First-principles data

tetragonal ordered AlP$_{0.25}$As$_{0.5}$Sb$_{0.25}$ (space group P$\bar{4}$m2) by HISS => electron effective mass m* 0.31 mₑ
monoclinic NO$_{2}$, under an applied pressure of 6 GPa by rVV10 (remark: without LO-TO splitting) => highest phonon wavenumber at q = 0 (without LO–TO splitting) 1706 1/cm; vs expt.: NO2 (Im-3) at ambient pressure: highest zone-centre phonon = 1724 cm⁻¹ (Raman)
Cs3TaO8 (space group I-42m) by DFT-PBEsol (remark: without LO-TO splitting) => highest phonon wavenumber at q = 0 (without LO–TO splitting) 900 1/cm; vs expt.: highest zone-centre phonon = 830 cm⁻¹ (powder, room-temperature Raman)
rhombohedral intermetallic Sc$_{2}$Co$_{3}$Pt (space group R$\bar{3}$m) by SevenNet-l3i5 (machine-learned potential) => volume 14.8 Å^3/atom
Mg2Cd3Se5 (space group I-4m2), -0.5% biaxial strain in the (001) plane by PBEsol+D3 => total energy per atom referenced to zero strain 0.169 meV/atom, mean biaxial stress (tension positive) -0.208 GPa
rhombohedral magnesium cadmium mercury telluride Mg$_{2}$CdHg$_{4}$Te$_{7}$ (space group R3m) by DFT-PBEsol => volume 34.1 Å^3/atom
La2Co2AlSi (space group P4mm) by PBEsol+SOC => N(E) within ~0.2 eV of E$_{F}$ 0.693 states/eV per atom
trigonal HIrS$_{2}$ (space group P3m1) by DFT-HSE06 => calculated band-gap energy 2.67 eV
rhombohedral vanadium lead oxide VPbO$_{2}$ (space group R$\bar{3}$m), under uniaxial strain of +2% in the [11$\bar{2}$0] direction, other dimensions fixed by DFT-PBEsol => magnetization M 0.45 μ_B/atom
RuC2 (space group Immm) by DFT-r2SCAN => volume 9.3 Å^3/atom
cubic intermetallic NbMn$_{4}$Mg (space group F$\bar{4}$3m) by DFT-HSE06 => calculated band-gap energy 0.00 eV
tetragonal molybdenum gallium oxide MoGaO$_{4}$ (space group I4$_{1}$md) by DFT-PBEsol => C13 164.0 GPa, C33 412.2 GPa, C44 100.4 GPa, largest local spin magnetic moment μ$_{spin}$ 0.513 μB, Poisson's ratio (Voigt–Reuss–Hill average) 0.325, isotropic aggregate V$_{P}$ 7.463 km/s
cubic barium hafnium palladium oxide Ba$_{2}$HfPdO$_{6}$ (space group Fm$\bar{3}$m) by DFT-HSE06 => calculated band-gap energy 2.63 eV
orthorhombic yttrium molybdenum nitride YMoN$_{3}$ (space group Pmc2$_{1}$) by DFT-r2SCAN => volume 13.0 Å^3/atom
tetragonal BiGaO$_{2}$S (space group P4mm) by SevenNet-l3i5+D3(BJ) (machine-learned potential) => softest optical mode frequency at q = 0 (negative if unstable) 108.1 1/cm
orthorhombic ordered Sn$_{0.5}$Ge$_{0.5}$O$_{2}$ (space group Cmmm) by DFT-HSE06 (remark: without LO-TO splitting) => highest phonon wavenumber at q = 0 (without LO–TO splitting) 821 1/cm